Relaxed structures from a DFT study of interstitial Ag in NbO2 (I41/a)

They can include metastable forms and reference structures, such as a clean host or a free molecule. Learned potentials proposed many of the starting structures, and made any amorphous part.

A periodic cell (1 Ag, 32 Nb and 64 O atoms, charge +3), relaxed in r2SCAN with forces of up to 0.18 eV/Å left:
97
Lattice="-6.8629 -6.8629 -2.9952 -6.8629 6.8629 -2.9952 0 0 -11.981" pbc="T T T"
Nb -11.96 -1.697 -16.61
O -11.875 0.325 -16.456
Nb -8.673 -2.002 -15.019
O -9.924 1.682 -15.016
O -6.987 -5.109 -14.893
O -10.593 -1.808 -14.944
O -6.651 5.265 -14.858
Nb -11.988 1.582 -14.808
O -7.154 1.691 -14.725
O -8.6 -0.264 -13.677
Nb -8.582 -4.974 -13.638
Nb -5.06 -1.855 -13.604
O -5.051 0.162 -13.578
O -11.911 0.178 -13.475
Nb -8.68 1.954 -13.492
O -5.165 3.169 -13.483
O -5.066 -3.855 -13.428
O -8.579 3.858 -13.422
O -8.541 -2.977 -13.211
Nb -5.255 1.619 -12.237
Nb -1.802 -1.681 -12.136
O -6.456 -1.42 -12.055
Nb -8.553 -1.209 -12.075
O -7.124 -5.4 -12.025
O -10.431 -1.61 -11.952
O -9.978 1.581 -12.021
O -7.251 1.618 -12.004
O -6.496 5.221 -11.975
O -3.756 -1.722 -11.923
O -3.325 1.715 -11.889
Ag -7.016 -3.336 -11.214
O -8.624 3.824 -10.761
O -5.242 3.032 -10.722
O -4.909 -3.73 -10.498
O -1.779 -0.22 -10.525
O -12.099 0.152 -10.547
O -5.154 0.449 -10.465
O -8.568 -0.24 -10.413
Nb -5.082 -1.456 -10.344
Nb -8.634 1.893 -10.349
Nb -5.127 4.963 -10.291
O -8.932 -3.27 -10.239
O -7.131 -5.213 -9.154
O -6.666 -1.731 -9.138
O -6.749 4.983 -9.056
O -10.681 -1.634 -9.006
O -3.64 -1.612 -8.952
Nb -1.547 -1.422 -9.016
O -10.231 1.705 -9.013
O -3.131 1.705 -8.986
O -7.04 1.828 -9.024
Nb -5.061 2.052 -8.988
Nb -8.728 4.824 -8.962
Nb -5.175 -5.172 -8.916
Nb -8.728 -1.72 -8.847
Nb -8.64 1.849 -7.756
Nb -5.153 4.978 -7.681
O -8.53 -3.289 -7.556
Nb -5.204 -1.522 -7.625
O -5.231 -3.619 -7.549
O -8.595 -0.138 -7.533
O -12.026 0.349 -7.481
O -5.206 0.408 -7.503
Nb -12.013 -1.662 -7.374
O -1.774 -0.396 -7.379
Nb -1.917 1.655 -7.29
O -5.122 3.031 -7.251
O -8.604 3.771 -7.279
Nb -5.324 -5.174 -6.272
Nb -8.424 -1.704 -6.253
O -7.262 1.682 -6.169
Nb -11.839 1.679 -6.052
O -3.814 -1.809 -6.047
O -6.493 -1.729 -5.951
O -10.457 -1.639 -5.973
O -6.498 5.163 -6.028
O -7.246 -5.177 -5.866
O -9.888 1.696 -5.906
O -3.298 1.526 -5.847
Nb -5.332 1.655 -5.726
Nb -8.421 5.156 -5.745
O -8.611 -3.066 -4.711
O -1.685 -0.441 -4.563
O -5.129 -3.856 -4.509
Nb -8.331 1.53 -4.495
Nb -1.715 1.503 -4.484
O -5.171 3.253 -4.494
O -8.464 -0.407 -4.438
O -5.174 0.084 -4.445
O -8.448 3.58 -4.403
Nb -8.61 -4.993 -4.258
Nb -5.124 -1.853 -4.347
O -3.579 -1.781 -3.061
Nb -5.14 1.677 -3.099
O -3.128 1.718 -2.972
O -6.63 -1.896 -2.925
O -1.75 -0.136 -1.463

A periodic cell (1 Ag, 64 Nb and 128 O atoms, charge +3), relaxed in r2SCAN:
193
Lattice="6.8629 6.8629 8.9857 -6.8629 6.8629 8.9857 0 -13.7257 5.9905" pbc="T T T"
Nb 1.553 1.677 2.877
O -0.364 -5.304 3.014
O 0.356 -1.677 2.986
O -0.381 1.622 3.071
O 1.71 3.014 4.44
O 1.716 0.301 4.509
O -1.782 -0.161 4.592
Nb 1.766 -1.743 4.665
Nb -1.728 1.88 4.69
O -0.199 -12.08 5.882
O 0.191 -8.568 5.938
O -3.278 1.714 5.947
O -0.18 -5.104 5.95
Nb 1.849 -4.745 5.966
O 0.151 -1.792 5.976
Nb -1.838 -1.729 5.969
O -0.19 1.783 5.993
O 3.784 1.766 5.987
Nb 1.852 1.691 6.119
Nb -1.7 -5.03 7.327
Nb 1.757 -1.857 7.263
Nb 1.717 5.196 7.326
Nb 1.696 -8.353 7.38
O 1.687 -6.449 7.428
Nb -1.745 1.608 7.356
O 1.643 -10.501 7.54
O -1.717 -0.343 7.535
O 1.668 0.155 7.456
O -1.668 -10.166 7.557
O -1.683 -7.042 7.583
O -1.721 -3.09 7.587
O 1.668 3.214 7.587
O -1.751 3.614 7.569
O 1.686 -3.798 7.683
Nb -5.103 5.14 7.701
Nb -5.015 1.694 8.764
Nb 1.552 1.651 8.823
Nb -1.537 5.183 8.829
Nb -1.558 -8.598 8.877
O -0.347 -5.158 8.949
O 3.557 -5.161 8.938
O -3.596 -1.73 8.923
O 0.377 -1.717 8.939
O 0.379 -8.571 9.039
O -3.062 -5.121 9.033
O 3.117 -1.766 9.038
O -3.095 1.741 9.032
O -0.39 1.705 9.031
O 3.552 1.66 8.977
Nb 5.039 4.729 8.956
O 0.381 5.136 9.034
O 3.138 5.079 8.965
O -3.589 5.162 9.083
Nb 1.593 -5.202 9.244
Nb -1.54 -1.705 9.195
O 5.178 -0.203 10.194
Nb 5.128 1.898 10.231
Nb -5.073 -1.806 10.337
O -5.065 0.258 10.387
O -1.726 3.805 10.44
Nb -5.14 5.043 10.362
O 5.206 6.418 10.446
O -1.678 6.581 10.446
O -1.784 -9.919 10.48
O -1.66 -7.211 10.507
O 1.717 -6.764 10.514
O 1.704 -3.642 10.517
O -1.692 -3.253 10.498
O -1.744 -0.144 10.461
O 1.677 0.294 10.473
O 1.765 3.016 10.467
O -5.136 3.056 10.498
O 1.662 7.002 10.495
O -5.14 7.061 10.528
Nb -1.633 -5.286 10.61
Nb 1.678 -1.623 10.616
Nb 1.769 4.944 10.625
Nb 1.747 -8.771 10.665
O 5.171 -2.936 10.697
Nb -1.74 1.888 10.66
O 5.163 3.813 10.705
Nb -1.796 -1.678 11.826
Nb 5.18 -1.195 11.786
Nb -5.291 1.594 11.825
Nb 1.84 8.557 11.806
O 0.173 -8.653 11.918
O -3.222 -5.186 11.868
Nb 1.814 -5.216 11.877
O 3.791 1.545 11.911
O -0.171 1.708 11.908
O -3.752 5.137 11.942
O 0.204 5.098 11.872
O 3.282 -8.6 12.018
O -3.77 -8.527 11.974
O 3.767 -5.217 11.987
O -3.761 -1.658 12.036
O 3.271 -1.678 11.986
O 3.277 5.198 11.95
O -3.269 8.635 12.001
O 3.778 8.557 11.994
O -0.168 8.73 12.036
O -0.184 -5.105 12.125
O 0.195 -1.763 12.117
O -3.251 1.686 12.07
Nb 1.844 1.665 12.132
Nb -1.816 5.194 12.077
Nb -1.827 -8.566 12.171
Nb -5.179 -5.185 12.169
Nb 5.311 5.222 12.249
O -5.193 3.129 13.21
Nb -1.765 -4.966 13.345
Nb 1.717 5.247 13.308
Nb -1.732 8.794 13.315
Nb 1.769 -1.908 13.352
Nb -1.68 1.656 13.355
O 5.102 3.624 13.402
O -1.673 6.797 13.376
O 1.694 7.197 13.439
O 5.126 -7.325 13.531
O -1.746 -7.006 13.513
O -5.087 -6.603 13.494
O 1.679 -6.584 13.523
O -5.003 -3.643 13.508
O -1.785 -3.04 13.522
O 5.117 -0.368 13.541
O -1.697 -0.299 13.503
O 1.703 0.135 13.499
O -5.114 0.455 13.536
O 1.74 3.231 13.475
O -1.652 3.666 13.489
O 1.736 9.971 13.484
O 1.8 -3.832 13.553
Nb 5.097 1.691 13.643
Nb 5.03 -5.268 13.664
Nb -5.075 -1.48 13.669
O 4.783 -3.348 13.859
Nb -1.549 5.276 14.705
Nb 1.575 1.687 14.773
O -0.396 -5.139 14.926
O -0.359 8.586 14.91
O -3.116 -5.143 14.976
O -3.613 -1.651 15.013
O 0.402 -1.726 14.968
O 3.071 -1.615 15.023
O -3.115 1.82 14.977
O 3.066 5.072 14.957
O 0.404 5.154 14.983
O -3.509 5.254 15.007
O 3.572 -5.407 15.052
Nb 1.531 -5.22 15.13
Nb -5.053 -5.121 15.113
Nb -1.528 -1.647 15.09
O -0.333 1.729 15.052
O 3.585 1.669 15.073
Nb 1.556 8.525 15.069
Nb 4.996 -1.77 15.23
O -1.668 3.846 16.224
O -1.631 10.629 16.208
O 1.732 10.08 16.321
Nb 5.15 -5.403 16.368
O 1.761 -3.633 16.37
O -1.696 -3.207 16.359
O -1.686 -0.121 16.44
O 1.723 7.01 16.406
O 1.686 0.314 16.519
O 1.746 3.041 16.502
O -1.629 6.561 16.475
Nb -1.719 -5.221 16.641
Nb 1.721 4.996 16.611
Nb -1.696 8.628 16.634
Nb 1.718 -1.701 16.675
Nb -1.72 1.916 16.679
Nb -1.846 -1.669 17.748
Nb -1.831 4.988 17.835
O -3.774 -1.707 17.984
Nb 1.86 1.608 17.972
O -0.15 1.823 18.024
O 0.221 5.058 18.044
O -0.101 8.633 18.033
O 0.183 11.958 17.978
O 0.176 -1.653 18.07
O 3.243 -1.627 18.053
Nb -1.746 1.935 19.289
Nb 1.725 -1.847 19.377
O -1.75 -0.2 19.365
O -1.711 -2.958 19.48
O 1.739 0.358 19.48
O 1.742 3.082 19.529
Nb -1.555 -1.458 20.833
O -0.315 1.536 20.907
O 0.365 5.478 20.899
O 0.378 -1.63 21.008
Ag -0.248 3.613 21.795

The host's own cell (NbO2), relaxed in HSE06 with the lattice held:
{"group": "I4_1/a", "origin": 2, "cell": {"a": 13.726, "c": 5.99}, "sites": [["Nb", "16f", 0.1141, 0.375, 0.4728], ["Nb", "16f", 0.125, 0.1145, 0.2192], ["O", "16f", 0.0133, 0.1256, 0.9936], ["O", "16f", 0.0251, 0.1247, 0.5008], ["O", "16f", 0.1248, 0.4864, 0.256], ["O", "16f", 0.125, 0.4758, 0.7503]]}

A periodic cell (1 Ag, 32 Nb and 64 O atoms, charge +3), relaxed in HSE06 with forces of up to 0.11 eV/Å left:
97
Lattice="-6.8629 -6.8629 -2.9952 -6.8629 6.8629 -2.9952 0 0 -11.981" pbc="T T T"
O -11.995 0.166 -16.445
O -10.602 -1.679 -15.197
O -6.997 1.781 -14.991
O -10.059 1.729 -14.929
Nb -8.683 -1.718 -14.761
Nb -8.503 1.854 -13.677
Nb -5.2 4.97 -13.69
O -5.126 -3.639 -13.496
Nb -11.551 -1.517 -13.511
O -8.499 -0.127 -13.456
O -5.129 0.318 -13.492
O -8.544 -3.323 -13.446
Nb -5.367 -1.569 -13.417
O -11.871 0.307 -13.441
O -5.143 3.079 -13.44
O -8.563 3.811 -13.446
Nb -5.246 -5.157 -12.156
Nb -8.738 -1.731 -12.21
Nb -1.898 -1.733 -12.135
O -3.167 1.634 -12.065
O -9.922 1.74 -12.147
O -6.574 -1.703 -11.99
O -3.85 -1.731 -12.03
O -7.187 1.696 -11.952
O -6.447 5.166 -11.958
O -7.148 -5.212 -11.948
Nb -8.425 5.182 -11.851
O -10.676 -1.75 -11.784
Nb -5.216 1.663 -11.822
Nb -11.861 1.726 -11.74
Nb -1.634 1.581 -10.721
O -5.148 -3.768 -10.502
O -8.599 -3.107 -10.519
O -1.705 -0.356 -10.473
O -8.773 -0.345 -10.49
O -12.068 0.097 -10.494
O -5.129 0.159 -10.515
O -4.719 3.218 -10.51
O -8.973 3.717 -10.473
Nb -9.054 1.48 -10.44
Nb -8.504 -4.986 -10.329
Nb -5.173 -1.892 -10.295
Ag -6.842 3.347 -10.278
Nb -12.012 1.694 -9.179
Nb -4.851 1.651 -9.117
O -7.017 -5.153 -8.976
O -10.68 -1.795 -9.017
O -6.72 -1.705 -9.042
O -3.666 -1.667 -9.018
O -7.419 1.594 -8.961
O -3.027 1.633 -9.027
O -6.528 5.209 -8.929
Nb -8.707 -1.747 -8.789
O -10.017 1.695 -8.734
Nb -5.176 -1.607 -7.681
O -5.258 3.046 -7.594
O -8.617 -0.235 -7.462
O -1.804 -0.19 -7.526
O -11.996 0.287 -7.529
O -5.178 0.342 -7.484
O -8.586 3.795 -7.517
O -5.154 -3.55 -7.405
O -8.594 -3.254 -7.43
Nb -8.469 1.878 -7.427
Nb -12.055 -1.583 -7.331
Nb -5.334 5.024 -7.321
O -7.159 -5.164 -6.053
Nb -8.551 -1.727 -6.137
Nb -1.699 -1.642 -6.149
O -3.219 1.735 -6.076
O -10.522 -1.755 -5.955
O -9.922 1.689 -5.992
O -7.191 1.712 -5.99
O -6.653 5.084 -5.954
O -6.539 -1.703 -5.94
O -3.764 -1.65 -5.942
Nb -11.877 1.683 -5.802
Nb -5.151 1.696 -5.831
Nb -1.678 1.578 -4.655
Nb -5.129 -1.883 -4.627
O -5.155 3.235 -4.567
O -5.126 -3.741 -4.461
O -8.532 -3.093 -4.462
O -8.531 -0.345 -4.48
O -1.754 -0.342 -4.477
O -5.171 0.211 -4.468
O -8.61 3.625 -4.531
Nb -8.509 -4.999 -4.401
Nb -8.559 1.548 -4.304
Nb -4.966 1.734 -3.181
O -6.982 -5.198 -3.119
O -6.488 -1.723 -2.984
O -3.842 -1.712 -3.016
O -3.057 1.719 -2.984
O -6.722 5.128 -3.001
Nb -1.899 -1.723 -2.815
O -1.712 -0.241 -1.523

A periodic cell (1 Ag, 32 Nb and 64 O atoms, charge +1), relaxed in HSE06 with forces of up to 0.16 eV/Å left:
97
Lattice="-6.8629 -6.8629 -2.9952 -6.8629 6.8629 -2.9952 0 0 -11.981" pbc="T T T"
O -12.015 0.19 -16.474
O -7.031 -5.107 -15.037
O -10.626 -1.681 -15.017
O -10.076 1.716 -14.98
O -7.052 1.717 -14.949
O -6.706 5.145 -14.905
Nb -8.737 -1.686 -14.808
Nb -5.149 -1.568 -13.664
Nb -8.583 1.918 -13.659
Nb -5.153 4.991 -13.646
O -8.538 -3.198 -13.46
O -8.561 -0.135 -13.499
O -11.985 0.327 -13.518
O -5.136 0.338 -13.47
O -5.15 3.079 -13.484
O -8.565 3.815 -13.486
O -5.133 -3.604 -13.443
Nb -12.018 -1.57 -13.318
Nb -5.3 -5.163 -12.162
Nb -1.841 -1.677 -12.186
Nb -8.445 -1.644 -12.208
O -7.184 -5.121 -11.972
O -10.488 -1.72 -11.992
O -3.746 -1.729 -11.985
O -9.965 1.748 -12.024
O -3.22 1.765 -12.004
O -6.526 5.172 -12.003
O -6.505 -1.655 -11.936
O -7.217 1.713 -11.943
Nb -11.885 1.658 -11.783
Nb -5.297 1.734 -11.846
Nb -8.427 5.205 -11.836
O -8.597 -3.041 -10.662
Nb -1.687 1.615 -10.684
O -5.114 3.29 -10.604
O -5.049 -3.836 -10.502
O -8.782 -0.31 -10.53
O -1.727 -0.286 -10.499
O -5.012 0.235 -10.506
O -8.648 3.672 -10.539
Nb -5.099 -1.968 -10.366
O -11.966 0.14 -10.38
Nb -8.564 -4.979 -10.269
Nb -8.696 1.686 -10.333
Ag -6.94 -0.137 -9.377
Nb -4.912 1.82 -9.172
O -3.602 -1.758 -9.055
O -6.984 -5.136 -9.031
O -3.062 1.807 -9.011
O -7.087 2.006 -8.985
O -6.7 5.136 -8.984
Nb -8.834 -2.167 -8.941
O -6.647 -2.188 -8.943
O -10.659 -1.875 -8.948
O -10.131 1.737 -8.857
Nb -8.586 -5.131 -7.691
Nb -5.098 -1.634 -7.681
Nb -5.168 5.014 -7.7
O -5.164 0.32 -7.558
Nb -8.594 1.98 -7.623
O -8.595 -0.495 -7.525
O -1.751 -0.131 -7.522
O -12.033 0.306 -7.482
O -5.147 3.101 -7.478
O -8.638 3.831 -7.516
O -5.066 -3.661 -7.431
Nb -12.056 -1.594 -7.3
O -8.638 -3.147 -7.219
Nb -1.871 -1.632 -6.189
Nb -5.296 -5.171 -6.138
O -7.252 1.652 -6.067
O -3.321 1.692 -6.051
O -7.201 -5.124 -5.981
O -10.522 -1.711 -5.991
O -6.516 -1.715 -6.027
O -3.784 -1.703 -6.011
Nb -8.405 -1.573 -5.993
O -9.939 1.689 -6.018
O -6.549 5.161 -6.037
Nb -8.435 5.252 -5.871
Nb -11.868 1.724 -5.814
Nb -5.266 1.695 -5.846
O -1.723 -0.253 -4.551
O -8.572 3.662 -4.604
O -5.157 -3.761 -4.499
O -8.577 -3.027 -4.5
O -8.578 -0.308 -4.508
O -5.211 0.172 -4.545
O -5.247 3.227 -4.544
Nb -8.573 -4.967 -4.344
Nb -5.146 -1.859 -4.32
Nb -8.562 1.712 -4.327
Nb -5.002 1.701 -3.197
O -6.68 -1.703 -3.037
O -3.622 -1.686 -3.038
O -3.12 1.726 -2.984
O -1.716 -0.13 -1.53

A periodic cell (1 Ag, 32 Nb and 64 O atoms, charge -1), relaxed in HSE06 with forces of up to 0.21 eV/Å left:
97
Lattice="-6.8629 -6.8629 -2.9952 -6.8629 6.8629 -2.9952 0 0 -11.981" pbc="T T T"
O -12.016 0.147 -16.437
O -10.608 -1.715 -15.012
O -10.102 1.703 -14.956
O -7.046 1.712 -14.954
Nb -8.727 -1.686 -14.793
Nb -5.162 -1.695 -13.657
Nb -8.582 1.87 -13.661
Nb -5.154 5.004 -13.657
O -8.467 -3.203 -13.464
O -12.003 0.265 -13.455
O -5.155 0.31 -13.49
O -5.142 3.059 -13.51
O -8.573 3.77 -13.473
O -5.164 -3.644 -13.374
O -8.509 -0.157 -13.441
Nb -1.847 -1.721 -12.188
Nb -5.305 -5.231 -12.091
Nb -8.468 -1.677 -12.137
O -7.194 -5.151 -11.962
O -10.418 -1.702 -11.971
O -3.768 -1.725 -11.968
Nb -5.294 1.628 -12.025
O -9.952 1.706 -12.004
O -3.193 1.745 -12.021
O -6.533 5.125 -12.012
O -6.484 -1.635 -11.909
O -7.208 1.711 -11.931
Nb -11.859 1.658 -11.801
Nb -8.44 5.195 -11.84
O -5.086 3.161 -10.76
Nb -1.698 1.609 -10.676
O -4.992 0.505 -10.55
O -5.111 -3.836 -10.458
O -8.589 -3.085 -10.523
O -1.697 -0.306 -10.526
O -11.993 0.14 -10.478
O -8.695 3.705 -10.516
O -8.692 -0.364 -10.435
Nb -8.586 -5 -10.295
Nb -5.114 -1.953 -10.348
Nb -8.635 1.708 -10.309
Nb -5.151 5.131 -10.293
Ag -6.768 -0.005 -9.249
O -3.602 -1.696 -9.081
O -7.04 -5.148 -9.015
O -10.681 -1.807 -8.966
O -3.068 1.89 -9.048
O -7.014 2.139 -9.033
Nb -4.953 2.165 -9.012
O -6.749 5.184 -8.975
O -6.702 -2.116 -8.938
O -10.154 1.709 -8.897
Nb -8.808 -1.834 -8.81
Nb -5.113 -1.617 -7.677
Nb -8.61 1.884 -7.673
Nb -5.164 4.994 -7.737
O -1.77 -0.122 -7.603
O -5.076 -3.652 -7.478
O -8.6 -0.256 -7.504
O -12.025 0.293 -7.464
O -5.065 0.408 -7.51
O -8.641 3.842 -7.519
O -8.658 -3.301 -7.337
Nb -12.035 -1.599 -7.329
O -5.113 3.069 -7.295
Nb -5.267 -5.183 -6.172
Nb -1.856 -1.635 -6.172
Nb -8.431 -1.73 -6.144
O -7.193 -5.166 -5.985
O -10.507 -1.735 -5.985
O -6.509 -1.705 -6.039
O -3.793 -1.693 -6.004
O -9.99 1.721 -6.023
O -7.228 1.7 -6.031
O -3.25 1.713 -5.99
O -6.533 5.132 -6.017
Nb -8.423 5.147 -5.863
Nb -11.881 1.691 -5.791
Nb -5.313 1.654 -5.797
Nb -1.705 1.597 -4.675
O -8.604 3.599 -4.568
O -5.166 -3.796 -4.498
O -8.566 -3.071 -4.489
O -8.593 -0.327 -4.527
O -1.763 -0.324 -4.459
O -5.177 0.137 -4.505
O -5.192 3.2 -4.515
Nb -8.551 -4.995 -4.346
Nb -5.147 -1.905 -4.335
Nb -8.58 1.584 -4.327
Nb -4.984 1.686 -3.193
O -7.02 -5.135 -3.064
O -6.673 -1.704 -3.039
O -3.654 -1.717 -3.005
O -3.103 1.678 -2.963
O -6.696 5.096 -2.956
O -1.723 -0.199 -1.531

A periodic cell (1 Ag, 32 Nb and 64 O atoms, net moment 1 μB), relaxed in HSE06 with forces of up to 0.15 eV/Å left:
97
Lattice="-6.8629 -6.8629 -2.9952 -6.8629 6.8629 -2.9952 0 0 -11.981" pbc="T T T"
O -12.011 0.204 -16.473
O -10.627 -1.678 -15.019
O -10.072 1.72 -14.984
O -7.052 1.711 -14.947
Nb -8.742 -1.684 -14.805
Nb -5.152 -1.57 -13.656
Nb -8.581 1.921 -13.652
Nb -5.165 4.996 -13.643
O -8.537 -3.198 -13.474
O -8.563 -0.133 -13.506
O -11.98 0.323 -13.534
O -5.132 0.335 -13.463
O -5.147 3.081 -13.5
O -8.563 3.813 -13.496
O -5.129 -3.596 -13.427
Nb -12.029 -1.582 -13.32
Nb -1.847 -1.676 -12.192
Nb -8.434 -1.645 -12.209
Nb -5.3 -5.149 -12.144
O -7.19 -5.126 -11.981
O -10.486 -1.717 -12
O -3.736 -1.723 -11.971
O -9.951 1.723 -12.017
O -7.213 1.717 -11.951
O -3.215 1.762 -12.007
O -6.53 5.174 -12.01
O -6.516 -1.67 -11.938
Nb -11.883 1.633 -11.81
Nb -5.293 1.739 -11.845
Nb -8.452 5.199 -11.831
O -8.611 -3.058 -10.678
Nb -1.677 1.61 -10.678
O -5.105 3.302 -10.625
O -5.087 -3.858 -10.472
O -8.731 -0.325 -10.535
O -1.706 -0.284 -10.522
O -5.044 0.261 -10.495
O -8.646 3.665 -10.541
O -11.959 0.128 -10.37
Nb -8.56 -4.99 -10.26
Nb -5.105 -1.933 -10.327
Nb -8.676 1.661 -10.329
Ag -6.945 -0.085 -9.2
Nb -4.896 1.833 -9.163
O -3.574 -1.718 -9.073
O -6.986 -5.176 -9.011
Nb -8.806 -2.204 -8.952
O -3.042 1.808 -9.022
O -7.085 2.068 -9.004
O -6.702 5.138 -8.973
O -6.72 -2.191 -8.925
O -10.655 -1.87 -8.944
O -10.129 1.735 -8.88
Nb -8.589 -5.135 -7.689
Nb -5.107 -1.679 -7.699
Nb -5.158 5.02 -7.699
O -5.136 0.381 -7.584
Nb -8.594 1.977 -7.632
O -5.035 -3.693 -7.482
O -8.636 -0.497 -7.496
O -1.734 -0.137 -7.514
O -12.037 0.313 -7.478
O -5.138 3.101 -7.473
O -8.648 3.83 -7.514
Nb -12.041 -1.596 -7.309
O -8.664 -3.152 -7.216
Nb -1.88 -1.645 -6.194
Nb -5.296 -5.175 -6.146
O -7.257 1.648 -6.072
O -7.197 -5.111 -5.988
O -10.526 -1.706 -5.982
O -6.525 -1.719 -6.043
O -3.78 -1.692 -6
Nb -8.414 -1.575 -5.985
O -9.95 1.704 -6.012
O -3.318 1.693 -6.039
O -6.547 5.158 -6.036
Nb -5.267 1.688 -5.868
Nb -8.433 5.251 -5.882
Nb -11.873 1.732 -5.812
O -5.225 0.166 -4.563
O -8.565 3.661 -4.612
O -5.154 -3.755 -4.514
O -8.583 -3.033 -4.497
O -8.577 -0.302 -4.505
O -1.732 -0.259 -4.544
O -5.253 3.219 -4.544
Nb -8.577 -4.97 -4.346
Nb -5.145 -1.855 -4.321
Nb -8.563 1.718 -4.33
Nb -5.007 1.695 -3.207
O -7.029 -5.093 -3.069
O -6.68 -1.701 -3.033
O -3.626 -1.688 -3.031
O -3.126 1.717 -2.976
O -6.703 5.143 -2.938
O -1.702 -0.13 -1.542

A periodic cell (1 Ag, 32 Nb and 64 O atoms, charge +2, net moment 1 μB), relaxed in HSE06 with forces of up to 0.15 eV/Å left:
97
Lattice="-6.8629 -6.8629 -2.9952 -6.8629 6.8629 -2.9952 0 0 -11.981" pbc="T T T"
O -12.016 0.175 -16.467
O -10.633 -1.719 -15.015
O -10.091 1.707 -14.967
O -7.061 1.722 -14.957
Nb -8.737 -1.69 -14.801
Nb -5.15 -1.612 -13.665
Nb -8.593 1.923 -13.667
Nb -5.154 5.026 -13.663
O -8.496 -3.197 -13.455
O -8.552 -0.137 -13.494
O -11.992 0.287 -13.505
O -5.146 0.361 -13.453
O -5.145 3.064 -13.475
O -8.578 3.817 -13.484
O -5.136 -3.6 -13.428
Nb -12.021 -1.597 -13.349
Nb -5.292 -5.176 -12.158
Nb -1.84 -1.673 -12.185
Nb -8.445 -1.641 -12.202
O -10.492 -1.763 -12.01
O -3.758 -1.699 -11.98
O -9.972 1.741 -12.042
Nb -5.324 1.725 -11.966
O -3.196 1.778 -11.979
O -6.526 5.14 -12.01
O -7.165 -5.126 -11.943
O -6.492 -1.632 -11.928
O -7.215 1.727 -11.947
Nb -11.883 1.648 -11.773
Nb -8.434 5.203 -11.835
O -8.594 -3.043 -10.655
Nb -1.654 1.617 -10.688
O -8.783 -0.292 -10.554
O -5.134 3.169 -10.611
O -8.67 3.668 -10.558
O -5.049 -3.833 -10.485
O -1.693 -0.282 -10.508
O -5.047 0.415 -10.545
Nb -5.102 -1.991 -10.382
O -11.973 0.133 -10.369
Nb -8.551 -4.985 -10.259
Nb -8.722 1.684 -10.327
Ag -6.927 -0.135 -9.382
O -3.61 -1.706 -9.08
O -6.975 -5.139 -9.026
O -6.652 -2.179 -8.957
O -10.657 -1.87 -8.962
O -3.04 1.808 -9.022
Nb -4.877 1.87 -9.029
O -7.11 2.001 -8.992
O -6.695 5.097 -9.002
Nb -8.831 -2.188 -8.93
O -10.136 1.731 -8.835
Nb -8.582 -5.131 -7.683
Nb -5.101 -1.646 -7.687
Nb -5.168 5.049 -7.713
O -5.153 0.341 -7.562
Nb -8.596 1.984 -7.617
O -8.593 -0.51 -7.522
O -1.747 -0.137 -7.515
O -12.033 0.308 -7.477
O -8.647 3.835 -7.507
O -5.059 -3.656 -7.442
O -5.164 3.107 -7.434
Nb -12.048 -1.592 -7.318
O -8.638 -3.145 -7.217
Nb -1.877 -1.64 -6.188
Nb -5.295 -5.165 -6.129
O -7.259 1.646 -6.057
O -7.197 -5.122 -5.983
O -10.522 -1.725 -5.998
O -6.508 -1.711 -6.036
O -3.79 -1.705 -6.019
Nb -8.398 -1.56 -5.978
O -9.949 1.686 -6.019
O -3.321 1.694 -6.044
O -6.546 5.161 -6.039
Nb -8.428 5.258 -5.876
Nb -11.877 1.722 -5.82
Nb -5.268 1.692 -5.828
O -1.714 -0.264 -4.559
O -8.593 3.668 -4.613
O -5.149 -3.76 -4.497
O -8.567 -3.022 -4.498
O -8.592 -0.307 -4.499
O -5.212 0.173 -4.533
O -5.243 3.22 -4.536
Nb -8.573 -4.964 -4.345
Nb -5.146 -1.861 -4.323
Nb -8.573 1.727 -4.333
Nb -4.999 1.701 -3.198
O -7.018 -5.101 -3.089
O -6.675 -1.686 -3.033
O -3.631 -1.659 -3.029
O -3.12 1.719 -2.981
O -6.703 5.12 -2.943
O -1.713 -0.129 -1.527

The host's own cell (NbO2), relaxed in DD-RSH-CAM with the lattice held:
{"group": "I4_1/a", "origin": 2, "cell": {"a": 13.726, "c": 5.99}, "sites": [["Nb", "16f", 0.1144, 0.3749, 0.4731], ["Nb", "16f", 0.125, 0.1146, 0.2194], ["O", "16f", 0.0136, 0.1256, 0.9933], ["O", "16f", 0.0247, 0.1247, 0.5007], ["O", "16f", 0.1248, 0.4859, 0.2564], ["O", "16f", 0.125, 0.4762, 0.7506]]}
